Simulation summary

When strontium disulfide (001) [I4/mcm] on a manganese telluride (10-10) [P6_3/mmc] substrate is calculated with r2SCAN+rVV10 with HSE06 band edges (remark: this method missed its lab check), the CBO (SrS2 relative to MnTe) is 0.13 eV. We ran r2SCAN + spin-orbit coupling on VFe14Zn (Cmmm, #65) and found that its magnetic anisotropy energy density is 0.32 MJ/m³, its magnetic anisotropy ΔE is 0.026 meV per magnetic atom, its anisotropy field Ba is 0.39 T, its hardness parameter κ is 0.31 and its upper bound on (BH)_max is 522 kJ/m³. When Fe2Rh5Ga (Pbam, #55) is calculated with r2SCAN + spin-orbit coupling, the magnetic anisotropy energy density is 0.90 MJ/m³, the magnetic anisotropy ΔE is 0.31 meV per magnetic atom, the anisotropy field Ba is 2.2 T, the hardness parameter κ is 1.03 and the upper bound on (BH)_max is 213 kJ/m³. We ran r2SCAN + spin-orbit coupling on RbSrRuO3 (C2/m, #12) and found that its magnetic anisotropy energy density is 0.78 MJ/m³ and its magnetic anisotropy ΔE is 0.50 meV per magnetic atom. We ran r2SCAN + spin-orbit coupling on Cr2Mn3C2 (C2/c) and found that its orbital contribution to the Cr magnetic moment with spins oriented along [−0.01 0 1] is -0.013 μ_B and its Cr orbital moment for magnetization along the b axis is -0.011 μ_B. When V12Si3P (Pmmm, #47) is calculated with r²SCAN (remark: metallic, and in good metals electrons carry most of the heat), the bulk-to-shear modulus ratio is 2.20, the longitudinal sound velocity vL is 7.51 km/s, the shear sound velocity is 3.99 km/s, the mean acoustic wave velocity is 4.46 km/s, the Debye temp. is 570 K and the amorphous limit of the lattice thermal conductivity is 1.6 W m⁻¹ K⁻¹. When praseodymium at the strontium position (PrSr) in SrGeTeO6 (P312, #149) (in the growth that favours it most) is calculated with r2SCAN with HSE06 band edges (remark: further charges may be stable), the defect formation energy E^f for a mid-gap Fermi level is -0.54 eV. When Ba2Lu2O5 (Ima2, #46) is calculated with GW (G₀W₀@r2SCAN), the computed direct band gap is 4.40 eV, the Z_CBM is 0.84, the computed band gap with SOC is 4.27 eV and the computed Eg^dir (with SOC) is 4.28 eV. We ran r2SCAN+U with HSE06's shift on amorphous Si-Zn-Al-La-O (cation ratio Si:Zn:Al:La = 68:15:12:5) (remark: a learned potential made the glass) and found that its computed Eg (Tauc) is 5.863 eV and its refractive index (633 nm) is 1.561. We ran r2SCAN with HSE06 band edges on interstitial O in La3YO6 (R-3) (in the growth that favours it most) and found that its defect formation energy E^f for a mid-gap Fermi level is 0.03 eV. When a vanadium self-interstitial in scheelite-type YVO4 is calculated with DD-RSH-CAM, the (5+/4+) defect level above the top of the valence band is 0.70 eV. We ran PBE0 on MnP-type PtGe and found that its enthalpy of formation is -0.59 eV/atom. Measurements on it find a formation enthalpy of -90.79 kJ/mol (direct synthesis calorimetry). When the 193Ir Mössbauer spectrum of Ba3Ir2O7 (I4/mmm) is calculated with r²SCAN, the QS(Ir) is -1.20 mm/s, the EFG tensor eigenvalue Vzz for Ir is -7.78 ×10²¹ V/m² and the asymmetry parameter η of the Ir EFG tensor is 0.00. We ran r2SCAN+rVV10 on the aluminum titanate (010) [Cmcm]/carbon(110) [Fd-3m] interface and found that its interface separation energy is 1.84 J m⁻² and its dipole potential step across the interface is -0.10 eV. We ran HSE06 on a hydrogen interstitial (H_i) in YSbS3 (P2_1/m, #11) and found that its (+/-) defect level above the top of the valence band is 1.09 eV and its (+/-) defect level below the bottom of the conduction band is 0.29 eV. We ran r²SCAN on B2 LaMg (Pm-3m) and found that its total magnetic moment per atom is 0.00 μ_B/atom. When Li on Mg's site in MgMoO4·H2O (P-1) (in the growth that favours it most) is calculated with r2SCAN with HSE06 band edges, the defect formation energy ΔHD,q (q = +1, EF = EV) is 0.35 eV. We ran r2SCAN+rVV10 on UIrS4 (P2/m, #10) and found that its E_exf per unit area is 19.9 meV Å⁻², its energy cost per atom of exfoliating a layer is 72 meV per atom and its interlayer binding energy for an energetically more favourable stacking is 20.3 meV Å⁻². When the 193Ir Mössbauer spectrum of Y2IrZn (P21/m) is calculated with r²SCAN, the QS(Ir) is 2.66 mm/s, the EFG tensor eigenvalue Vzz for Ir is 16.2 ×10²¹ V/m² and the asymmetry parameter η of the Ir EFG tensor is 0.63. We ran HSE06 + spin-orbit coupling on Ba2Ca2BiAsO (I4mm, #107) and found that its undoped thermopower at room temperature with ∇T along a is 0 uV/K. When CaBi2 (Cmcm, #63) is calculated with r2SCAN+rVV10, the position of the lowest plasmon resonance is 12.81 eV. When Cs2PtPo2 (Immm, #71) is calculated with r2SCAN shifted to the HSE06 gap + spin-orbit coupling, the direct absorption coefficient at 589 nm is 17 per μm. When pyrite FeS2 (on the r2SCAN structure) is calculated with G₀W₀@r2SCAN, the computed energy band gap is 1.02 eV. When manganese at the antimony position (MnSb) in Sr3Al3Ge2SbO14 (P321, #150) is calculated with r2SCAN with HSE06 band edges (remark: further charges may be stable), the (-/2-) defect level below the bottom of the conduction band is 0.77 eV.